Calculated properties

We ran PET-MAD-S 1.6+D3(BJ) (machine-learned potential) on orthorhombic Al1 As1 In3 P2 Sb1 (Pmm2) and found that its ΔHf is -0.35 eV per atom.
We ran PET-OMat-S (machine-learned potential) on tetragonal Hf1 N3 Nb1 Zr1 (I4mm) (remark: without LO-TO splitting) and found that its top zone-centre optical mode is 551 cm⁻¹.
When orthorhombic S1 Se1 Si1 (Ima2) is calculated with LDA (remark: doubtful: it includes the strain energy of another functional's geometry), the ΔHf is -0.54 eV per atom.
When a free-standing 2D crystal of monoclinic Mo1 S6 W2 (Cm) (1L) is calculated with PET-MAD-S 1.6+D3(BJ) (machine-learned potential), the ΔHf is -0.94 eV per atom.
When rhombohedral Al1 As5 B1 Ga3 (R3m) is calculated with PBE, the calculated VBM–CBM gap is 0.00 eV.
We ran PBEsol on the (0001) surface of Pt2Si3 (P63/mmc) (12.0 Å film) and found that its workfunction is 4.36 eV.
We ran PBEsol on the (111) surface of W (Im-3m) (10.9 Å film) and found that its average nearest-neighbor distance is 2.600 Å, its film thickness (nucleus to nucleus) is 9.479 Å and its minimum atomic pair distance r_min is 2.483 Å.
When the (110) surface of LaPtGe (I41md) (6.1 Å film) is calculated with WC (remark: doubtful: it includes the strain energy of another functional's geometry), the E_surf is 1.14 J/m^2.
When the (001) surface plane of tetragonal In1 N2 Y1 (I41/amd) (thickness t = 11.6 Å) is calculated with HSE06 (remark: doubtful: the step to a band edge, which was taken from another method's bands, may not hold here), the calculated VBM–CBM gap is 0.80 eV.
When rock-salt ScP (Fm-3m) is calculated with MACE-MPA-0 (machine-learned potential), the volume is 18.7 Å³/atom. As measured, it has a volume of 18.74 Å³/atom (diffraction).
We ran PBE+D3(BJ) on the (10-11) surface of Li2SnN2 (P-3m1) (5.0 Å film) and found that its ionization potential (IP) is 3.23 eV.
When Cl substituting for B in YB2C2 (P4/mbm) (1 in 16) is calculated with PBEsol, the cell parameter a is 5.375 Å, the lattice parameter c is 3.578 Å and the relative variation of the volume per atom is 4.234 %.
We ran LDA+U on the (001) surface plane of monoclinic Ge2 O6 Ti1 (C2) (thickness t = 11.7 Å) and found that its ionization potential (IP) is 8.52 eV.
We ran MACE-MPA-0 (machine-learned potential) on hexagonal Ba1 H3 Li1 Pd1 (P63/mmc) and found that its ΔHf is -0.47 eV per atom.
When B20 CoSi is calculated with PBE, the cell parameter a is 4.429 Å, the calculated density is 6.654 g/cm^3, the average nearest-neighbor distance is 2.316 Å and the minimum atomic pair distance r_min is 2.316 Å. When CoSi (P213) is measured, a = 4.447 Å (FeSi type (B20), X-ray diffraction) and the density is 6.65 g/cm³ (cubic).
When a neutral Ru-on-Si antisite in FeSi-type RuSi (P213) (32-atom cell, Si-rich) is calculated with PET-OMAD-S (machine-learned potential), the defect formation energy is 4.47 eV.
When monoclinic As5 Mo2 P1 Ta2 W2 (Cm) is calculated with PBE, the ΔHf is -0.25 eV per atom.
When a neutral Al vacancy in T2-MgAl2C2 (periodic cell with 30 atoms) is calculated with PBEsol (remark: doubtful: the moment doesn't fit the electron count, so bands are partly filled on this k-mesh), the total spin moment per cell is 1.844 μ_B and the largest on-site spin moment is 0.221 μ_B.
When the (001) surface of WGe2 (I4/mmm) (12.3 Å film) is calculated with PBEsol, the workfunction is 4.51 eV.
We ran PBE+D3(BJ) on a free-standing 2D crystal of monoclinic Pt1 S3 Se1 Ta1 (Pm) (1L) and found that its energy of cleavage is 0.51 J/m^2.
We ran MACE-MPA-0 (machine-learned potential) on the (11-20) surface of FeCo5 (P-6m2) (7.4 Å film) and found that its E_surf is 2.51 J/m^2.
We ran r2SCAN on orthorhombic Nb4 Ta3 W1 (Pmmm) and found that its near-Fermi-level density of states (DOS, window half-width ≈ 0.4 eV) is 1.210 states/eV per atom and its Ta3W5–Ta3Nb5 mixing energy (Pmmm endmembers as reference) is 14.79 meV atom⁻¹.
We ran LDA on a (0001) film of Fe3Co2 (about 8 Å thick ({111} on the underlying cubic axes), with Ni for the outermost Co) and found that its near-Fermi-level density of states (DOS, window half-width ≈ 0.2 eV) is 0.989 states/eV per atom, its spin polarization P close to the Fermi level is -65.73 % and its largest on-site spin moment is 2.697 μ_B.
We ran PBEsol on the (11-20) surface of Al2BAs3 (P3m1) (7.7 Å film) (remark: doubtful: it includes the strain energy of another functional's geometry) and found that its E_surf is 0.64 J/m^2.